Task: estimate the B3LYP-D4/C-PCM result for the transition state of the second step of aqueous silicon–nitrogen bond cleavage by H2F3⁻ in the silicon nitride model compound Si(OH)3–NHSiH3 (3 further explicit waters, etchant at 1 mol/L, associative path; at this point: Si-N breaks).
Answer: Si-N distance (bond to the leaving group) 2.413 Å and magnitude of the imaginary frequency 159 cm-1

Q: What does harmonic transition-state theory on r²SCAN+rVV10//rev-vdW-DF2 give for CCHCHCHC* + O* → CCHCHCC* + OH* on Ir(211) (remark: the same calculation in rev-vdW-DF2 missed its lab check on barriers)?
A: The log10 of the forward rate constant in s⁻¹ (200 °C, per site at unit coverages) is -6.6, the log10 of the forward rate constant in s⁻¹ (300 °C, per site at unit coverages) is -2.9, the log10 of the forward rate constant in s⁻¹ (400 °C, per site at unit coverages) is -0.4 and the log10 of the backward rate constant in s⁻¹ (300 °C, per site at unit coverages) is -2.0.

Q: What does PBEsol on HSE06 geometries give for the model's 2 Si atoms bonded to two N and two O in the amorphous SiO2 on the channel's upper face in a stack of HfO2/nitrided SiO2 bilayer on a (001)-oriented silicon substrate (remark: atoms' shifts narrowly missed their lab check; one small model of the interface; the frozen core made Si's shifts 12% too large in test molecules; includes this model's interface dipole)?
A: The mean initial-state Si 2p binding-energy shift (relative to the mean line inside the Si) is 0.40 eV, the lowest initial-state Si 2p binding-energy shift (relative to the mean line inside the Si) is 0.06 eV and the highest initial-state Si 2p binding-energy shift (relative to the mean line inside the Si) is 0.74 eV.

Q: What does HSE06+rVV10 on r²SCAN+rVV10 geometries give for isolated Cs atom on defective free-standing ML 1H-WS2 (one V_S, upper S sublayer) (remark: not checked against measurements)?
A: The barrier to pass through the sheet from where it lands (from above) is 12.93 eV and the barrier to pass through the sheet from where it lands (from below) is 12.50 eV.

Task: estimate the B3LYP-D4/C-PCM result for the first transition state in the aqueous cleavage of the Si-N bond of Si(NH2)2F-NHSiH3 (a cluster model of silicon nitride) by acid hydrolysis with H3O⁺ (no further explicit waters, etchant at 1 mol/L, associative path; at this point: Si-O forms and H transfer).
Answer: Si-N distance (bond to the leaving group) 1.692 Å, magnitude of the imaginary frequency 1420 cm-1, Si-O distance (forming bond) 1.904 Å and angle between the forming bond and the bond to the leaving group 91 degrees

Task: estimate the one-shot HSE06 on r²SCAN+rVV10 orbitals and geometries result for a substrate-free HfO2 film 6 cation layers thick, cut parallel to the (100) plane of the antipolar Pbca crystal (2 O removed from each face of the 26 Å² slab cell with 2 F added for each one, indexed using cell edges of 10.0, 5.2 and 5.0 Å) (remark: not checked against measurements; the k-mesh can miss a band edge).
Answer: ionisation energy (mean of both faces) 8.34 eV, electron affinity (mean of both faces) 2.44 eV and theoretical band gap (counting any surface states) 5.91 eV

Task: estimate the HSE06 + Boltzmann transport with a constant mean free path result for Al4Pt4Ba3 (No. 63) (r2SCAN cell and atomic positions, with c > a > b) (remark: the same calculation in r2SCAN missed its lab check).
Answer: ordinary weak-field Hall coefficient at 295 K (negative if electron-like) (field along a) -5.66 ×10⁻¹⁰ m³/C, ordinary weak-field Hall coefficient at 295 K (negative if electron-like) (field along b) -7.76 ×10⁻¹⁰ m³/C, ordinary weak-field Hall coefficient at 295 K (negative if electron-like) (field along c) 2.42 ×10⁻¹⁰ m³/C and ordinary weak-field Hall coefficient at 295 K (negative if electron-like) (averaged over directions) -3.67 ×10⁻¹⁰ m³/C

Q: What does DFT-PBEsol give for α′-Ag3In (Pm-3m)?
A: The lattice constant a is 4.139 Å.
As measured, it has a = 4.144 Å (diffraction).

Q: What does DFT (r2SCAN) give for Bi on In's site in InAl7N8 (Cm) (an ordered alloy)?
A: The unpaired electrons (charge +2) is 0.0, the unpaired electrons (charge +1) is 1, the unpaired electrons (charge 0) is 0.0 and the local moment on the Bi atom (charge +1, in its PAW sphere) is 0.06 μB.

Q: What does RPBE on r²SCAN geometries give for Si on Ti's site in Ti2N (P42/mnm) (rich limits set by the pure elements or spontaneous vacancies, ignoring other compounds) (remark: not checked against measurements)?
A: The solution energy (Ti-rich, Si from bulk Si) is 3.05 eV and the solution energy (N-rich, Si from bulk Si) is 1.27 eV.

Task: estimate the ωB97X-D3(BJ) result for gaseous PhNHMe⁺ (doublet, cation of: N-methylaniline).
Answer: Hirshfeld spin population on the NH group 0.32, Hirshfeld spin population on the C atom that bears no H 0.08, lowest Hirshfeld spin population on one CH group -0.05 and highest Hirshfeld spin population on one CH group 0.29

Q: What does scalar-relativistic ωB97M-V give for an isolated pair of neutral Xe and Au atoms (lowest electronic state found, relative to the separate atoms) (remark: not checked against measurements)?
A: The interaction energy (1.5 Å apart) is 41.45 eV, the interaction energy (1.6 Å apart) is 27.38 eV, the interaction energy (1.8 Å apart) is 11.82 eV, the interaction energy (2 Å apart) is 4.951 eV, the interaction energy (2.2 Å apart) is 1.987 eV and the interaction energy (2.4 Å apart) is 0.753 eV.